Compound  Symmetry  Theory  Volume per atom [Å^3/atom]  measured
half-Heusler YPdBi  -  DFT (r2SCAN)  24.9  -
YAlSi2  P-3m1, #164  DFT (r2SCAN)  19.7  -
Lu3SbSe6  C2/c, #15  r2SCAN+rVV10  27.3  -
BaPt5  P6/mmm, #191  DFT (r2SCAN)  19.4  -
LiRuGa2  Fm-3m, #225  DFT (r2SCAN)  13.5  volume 14.03 Å³/atom (diffraction)
LaPd3B  Pm-3m, #221  r2SCAN+rVV10  16.7  volume 15.13 Å³/atom (diffraction)
LaAl2Ge2  P-3m1, #164  DFT (PBE)  22.8  volume 22.43 Å³/atom (diffraction)
Cs2CdS2  Ibam, #72  r2SCAN+rVV10  34.2  -
ScPt2Sn  P6_3/mmc, #194  DFT (r2SCAN)  18.6  ScPt2Sn (Fm-3m): volume 17.28 Å³/atom (diffraction)
RaSeS  P4/mmm, #123  r2SCAN+rVV10  32.0  -
UTiO5  Pbcm, #57  r2SCAN+rVV10  13.2  -
Y2B2Cl  P-6m2, #187  DFT (PBE)  15.7  -
NiPtSn2  P-3m1, #164  DFT (r2SCAN)  18.6  -
NaVO3·H2O  P21  DFT (r2SCAN)  12.0  -
Co2Ni3Al4  C2/m, #12  DFT (r2SCAN)  11.7  -
antiperovskite Rb3AuO  Pm-3m  r2SCAN+rVV10  32.4  volume 33.29 Å³/atom (diffraction)
Y2O2(SeO3)  Pnma  r2SCAN+rVV10  14.7  -
CsAc2Ag5Sn  P-6m2, #187  DFT (r2SCAN)  31.0  -
Tb2ThAl6  P-3m1, #164  DFT (r2SCAN)  20.7  -
ThNiAl  P-62m, #189  DFT (r2SCAN)  19.3  -
Mg3W4Mo4B8  I-4m2, #119  r2SCAN+rVV10  11.9  -
LaCuSe2  P2_1/c, #14  DFT (r2SCAN)  23.4  volume 23.06 Å³/atom (diffraction)
Gd3Sc3IrPd2  P-62m  DFT (PBE)  23.1  -
MgTeO4  P2_1/c, #14  r2SCAN+rVV10  11.1  -